| Formula | Symmetry | lab value | Theory | ΔH_f [eV/atom] |
|---|---|---|---|---|
| cubic ScNi₂ | Fd3̄m | formation enthalpy = -129 kJ/mol (powder, direct synthesis calorimetry) | revPBE+D3 | -0.6 |
| hafnium tin carbide MAX phase | - | - | revPBE | -0.7 |
| KAg2SbS3 | P-1 | - | MS2 | -0.4 |
| cubic thorium monosulfide | Fm3̄m | formation enthalpy = -418.7 kJ/mol (face-centred cubic) | r2SCAN0 | -2.1 |
| orthorhombic Ba₂YGaTe₅ | Cmc2₁ | - | r2SCAN+rVV10 | -1.6 |
| D022 TaPd₃ | I4/mmm | formation enthalpy = -144.4 kJ/mol (direct synthesis calorimetry at 1473 K) | optB86b-vdW | -0.5 |
| B11 TiAg | P4/nmm | formation enthalpy = -3.199 kJ/mol (powder, direct synthesis calorimetry) | r2SCAN+D4 | 0.0 |
| cubic Cd₄As₂I₃ | Pa3̄ | - | SCAN | -0.4 |
| wadeite-type potassium tetrasilicate | - | K2Si4O9 (phase not stated): formation enthalpy = -4315.8 kJ/mol (298 K) | PBE+D3 | -2.7 |
| K3NaSn3Se8 | P4/nbm | - | MS2 | -0.8 |
| C40 NbSi2 | P6222 | formation enthalpy = -138.2 kJ/mol | revPBE | -0.5 |
| α′-NaV₂O₅ | - | - | revPBE+D3 | -2.2 |
| tetragonal Mn₃Ta₂O₈ | I4₁/a | - | PBE+U | -2.7 |
| 2H-MoSe2 | P63/mmc | formation enthalpy = -234.2 kJ/mol (powder, 298.15 K, fluorine-combustion calorimetry) | PBEsol | -0.7 |
| tetragonal CeCu₂Si₂ | I4/mmm | - | revPBE+D3 | -0.6 |
| cubic HoPt₃ | Pm3̄m | - | RPBE | -1.0 |